| formula | space group | method | result | measured |
|---|---|---|---|---|
| HfZr$_3$In$_2$C$_2$ | P3m1 | r2SCAN | first-neighbor distance r(Hf–C) 2.27 Å; first-neighbor distance r(Zr–C) 2.30 Å; first-neighbor distance r(Hf–In) 3.15 Å; first-neighbor distance r(Zr–In) 3.17 Å | - |
| Sr$_2$Cu$_4$GeP$_3$ | P$\bar{4}$m2 | r2SCAN | E$_{form}$ -0.59 eV per atom | - |
| Hf$_2$Pd | I4/mmm | r2SCAN | second-order elastic constant C$_{11}$ 238 GPa; second-order elastic constant C$_{12}$ 87.9 GPa; second-order elastic constant C$_{13}$ 122 GPa; second-order elastic constant C$_{33}$ 161 GPa; second-order elastic constant C$_{44}$ 73.4 GPa; second-order elastic constant C$_{66}$ 62.4 GPa | - |
| Ni2In-type europium(II) hydride | - | r2SCAN | second-order elastic constant C$_{11}$ 104 GPa; second-order elastic constant C$_{12}$ 51.6 GPa; second-order elastic constant C$_{13}$ 20.7 GPa; second-order elastic constant C$_{33}$ 73.1 GPa; second-order elastic constant C$_{44}$ 36.0 GPa | - |
| FeCo6Ge | P-6m2 | r2SCAN | L* 84; CIELAB a* -1; b* coordinate in CIELAB colour space -1; C* 1 | - |
| Hf$_2$Pd$_3$Cu$_3$ | R32 | r2SCAN | second-order elastic constant C$_{11}$ 221 GPa; second-order elastic constant C$_{12}$ 152 GPa; second-order elastic constant C$_{13}$ 144 GPa; second-order elastic constant C$_{33}$ 206 GPa; second-order elastic constant C$_{44}$ 66.2 GPa; second-order elastic constant C$_{14}$ 40.7 GPa | - |
| chalcopyrite silver aluminum telluride | - | HSE06 | calculated E$_g$ 2.12 eV | band gap = 2.3 eV |
| Na2ScInBr6 | R3 | HSE06 | calculated E$_g$ 3.24 eV | - |